| formula | symmetry | system | experiment | functional | remark | result |
|---|---|---|---|---|---|---|
| germanane (germanium monohydride) | P3̄m1 | - | - | HSE06@PBE | - | calculated VBM–CBM gap 1.7 eV |
| HfGeN₂ | P4/mmm | - | - | MACE-MPA-0 (machine-learned potential) | - | Voigt–Reuss–Hill shear modulus 51.61 GPa; polycrystalline Young's modulus (Hill) 140.1 GPa; elastic constant C11 326.9 GPa; elastic constant C12 91.59 GPa; elastic constant C13 96.47 GPa; elastic constant C33 255.9 GPa |
| InGaNSb | Cm | on the lattice of InAlNSb | - | DFT (r2SCAN) | doubtful | D(E) averaged from about 0.2 eV below to about 0.2 eV above EF 0.216 states/eV per atom |
| BaZr₂O₅ | C2/m | - | - | SevenNet-0+D3(BJ) (machine-learned potential) | - | lowest optical phonon frequency at Γ (imaginary shown as negative) 20.49 cm^-1 |
| K2Hf4Cr2O13 | C2/m | - | - | PBE+U | - | calculated lowest unoccupied minus highest occupied band energy on the Brillouin-zone sampling grid (can exceed the band gap, 0 if smaller than 0.1 eV) 1.01 eV |
| ordered Zr₀.₅Ti₀.₅As | P3m1 | P3m1 configuration, 32% heteroatomic pairs | - | DFT (PBEsol) | - | volumetric mass density 6.534 g/cm^3; average nearest-neighbor distance 2.589 Å; cell parameter a 3.699 Å; unit cell dimension c 24.79 Å |
| calcium ruthenium trioxide (CaRuO₃) | I4/mcm | - | - | DFT (PBE) | - | net magnetic moment μ 0.4 μ_B/atom |
| SbB₇N₈ | Amm2 | - | - | GFN1-xTB (tight binding) | without LO-TO splitting | highest-frequency Γ mode without LO–TO splitting 1539 cm^-1 |
| Sr₂HfZrO₆ | I4/m | - | - | PBE0@PBE | - | calculated VBM–CBM gap 6.4 eV |
| ordered Cd₀.₅Zn₀.₅S | P3m1 | - | - | DFT (PBEsol) | - | calculated VBM–CBM gap 1.3 eV |
| tetragonal silicon disulfide | I4̄2d | - | volume = 21.34 Å³/atom (diffraction) | DFT (PBEsol) | - | V/N 22 Å3/atom |
| AgCuO₄ | Imma | uniaxially strained by +1% along [010] | - | DFT (LDA) | - | net magnetic moment μ 0.0 μ_B/atom |
| FeSn2 | P4/mmm | - | FeSn2 (I4/mcm): volume = 18.97 Å³/atom (diffraction) | MACE-MPA-0 (machine-learned potential) | - | V/N 20 Å3/atom |
| wurtzite indium phosphide | P6₃mc | -2% (112̄0) biaxial strain | unstrained InP (F-43m): volume = 25.41 Å³/atom (diffraction) | PET-OMat-S+D3(BJ) (machine-learned potential) | - | V/N 25 Å3/atom |
| InGaAl₂Se₆ | R3 | uniaxially strained by -1% along [112̄0] | - | DFT (PBEsol) | - | avg. transverse strain εT 0.331 % |
| Pb₂NiNb₂O₈ | P2₁/m | - | - | PBE+U | - | formation enthalpy -2.2 eV per atom |